Computed values

Within PBEsol, orthorhombic Cs₂Tl₂Br₃Cl₃ (space group #42) (+0.8% axial strain in the [010] direction) is found to have a m_e* of 0.23 m₀.
YCd4SbO4 (space group P4/mmm) was studied in PBE, where its V/N equals 18 Å^3/atom.
Within PBE, tetragonal MgGd₂Ge₂ (space group #127) is found to have a density of states within about 0.2 eV of the Fermi energy of 0.338 states/eV per atom, a spin polarisation near the Fermi level of -4.31 % and a maximum site-projected spin moment of 6.813 μ_B.
trigonal NbSiC₂ (space group #156) was studied in PET-OMat-S (machine-learned potential), where its min. optical phonon freq. at Γ (imag. as negative) equals 138.3 cm-1.
PbGe3 (space group P3m1) was studied in r²SCAN+SOC, where its calculated band-gap energy equals 0.0 eV.
monoclinic AuAg₂Cu₂In₇ (space group #3) (under 4 GPa pressure) was studied in LDA, where its density of states within about 0.4 eV of the Fermi energy equals 0.349 states/eV per atom.
Within HSE06@PBE, monoclinic In₄Al₂P₅As (space group #6) is found to have a calculated band-gap energy of 1.5 eV.
Within SevenNet-l3i5 (machine-learned potential), tetragonal Pt₂P (space group #129) (remark: doubtful: it relaxed to a cell whose proportions differ from the given one's by over 8%) is found to have an enthalpy of formation of -0.3 eV atom⁻¹.
Within LDA, orthorhombic TaWMo (space group #42) is found to have a density of states within about 0.2 eV of the Fermi energy of 0.463 states/eV per atom and an average Fermi velocity of 8.254 10⁵ m/s.
Within PBE, monoclinic Y₂Sc₃InN₆ (space group #8) (biaxially strained by -3.6% in the (001) plane) is found to have a strain energy per atom of 43.17 meV/atom and an average in-plane stress (tensile positive) of -15.50 GPa.
Within PBEsol, triclinic ordered Hf₀.₇₅Zr₀.₂₅O₂ (space group #1) (shear strain of +1.5% between the [010] and [001] directions) is found to have a strain energy per atom of 0.807 meV/atom and a shearing stress (τ) of 1.509 GPa.
Within PBEsol, orthorhombic NaLiFe₂F₆ (space group #38) (-0.5% axial strain in the [100] direction) is found to have a V/N of 11 Å^3/atom.
trigonal Ga₂BAl₃N₆ (space group #157) (biaxially strained by -2% in the (0001) plane) was studied in PET-OMAD-S (machine-learned potential), where its strain energy per atom equals 12.76 meV/atom and its average in-plane stress (tensile positive) equals -10.75 GPa.
Within PBEsol, orthorhombic ordered W₀.₃₇₅Mo₀.₆₂₅ (space group #35) (+2.4% axial strain in the [100] direction) is found to have a calculated band-gap energy of 0.0 eV.
Within PBEsol, rock-salt TbN (-1.6% axial strain in the [111] direction) (remark: doubtful) is found to have a density of states within about 0.2 eV of the Fermi energy of 1.966 states/eV per atom and a spin polarisation near the Fermi level of -96.19 %.
Within PBEsol, cubic HfSiO₄ (space group #216) is found to have a V/N of 23 Å^3/atom. Measurements on HfSiO4 (I41/amd) find a volume of 10.73 Å³/atom (diffraction).
Within SCAN, monoclinic HfZrN (space group #6) is found to have a calculated band-gap energy of 0.0 eV.
Within MACE-MPA-0 (machine-learned potential), Ni2InGe (space group Fm-3m) is found to have a min. optical phonon freq. at Γ (imag. as negative) of 77.50 cm-1.
CsPbBr2I (space group P4/mmm) (+1.6% uniaxial strain along [110]) was studied in PET-MAD-S 1.6 (machine-learned potential), where its strain energy per atom equals 0.646 meV/atom and its σ_uniaxial (tensile > 0) equals 0.295 GPa.
Y2HfSiO7 (space group Cm) was studied in PBEsol, where its V/N equals 14 Å^3/atom.
Within PBE, tetragonal Sr₂SnRuO₆ (space group #123) is found to have an enthalpy of formation of -1.9 eV atom⁻¹.
Within PBEsol, marcasite-type RuSb₂ (+1.5% (100) biaxial strain, out-of-plane dimension fixed) (remark: without LO-TO splitting) is found to have a highest optical phonon frequency at Γ of 235 cm-1.
Within PBEsol, a two-dimensional structure of ordered In₀.₅Ga₀.₅Se (strained -1.5% along both in-plane axes) is found to have a directional harmonic mean hole mass ⟨1/m_h*⟩⁻¹ of 0.324 m₀.
monoclinic Gd₃CoNi (space group #12) was studied in PBE+U, where its enthalpy of formation equals -0.2 eV atom⁻¹.